DFT results

Al5AsSb4 (R3m)
functional: r2SCAN+SOC
volume: 28.1 Å³/atom

Ga2AlP2As (P-3m1)
functional: GFN1-xTB (tight binding)
shear modulus (Hill average): 32.39 GPa
Young's modulus (Hill average): 85.50 GPa
elastic constant C11: 124.7 GPa
elastic constant C12: 57.28 GPa
elastic constant C13: 58.14 GPa
elastic constant C33: 115.1 GPa

Al1 Cu1 S2 (No. 194), uniaxial [112̄0] strain of +1.2%
functional: r2SCANh
theoretical band gap: 2.39 eV
expt.: Al1 Cu1 S2 (I-42d): band gap 3.55 eV (as the free exciton's energy, at 10 or 77 K, by photoluminescence, on a single crystal)

La5 O9 Y1 (No. 156)
functional: GGA-PBEsol
energy of formation: -3.47 eV/atom

Au5 Ta1 (No. 65)
functional: GGA-PBEsol
volume: 17.1 Å³/atom

Pt1 Rh1 Si2 Ti2 (No. 187)
functional: HSE
theoretical band gap: 0.00 eV

Sn1 Ti2 (No. 194), at p = 8 GPa
functional: r2SCAN+SOC
volume: 17.1 Å³/atom
expt.: Sn1 Ti2 (P63/mmc) at ambient pressure: volume 17.81 Å³/atom (diffraction)

α-quartz GeO₂ (No. 154)
functional: LDA+U
volume: 12.7 Å³/atom
expt.: volume 13.54 Å³/atom (298 K, diffraction)

Ga1 In2 Rh2 Ru1 (No. 139)
functional: HISS
volume: 15.2 Å³/atom

Be1 Bi4 Cd1 Pb2 (No. 82)
functional: GGA-PBEsol
energy of formation: 0.25 eV/atom

hafnon (HfSiO₄)
functional: OFR2
volume: 10.7 Å³/atom
expt.: volume 10.73 Å³/atom (diffraction)

TiGe3C4 (P3m1)
functional: r²SCAN
energy of formation: 0.20 eV/atom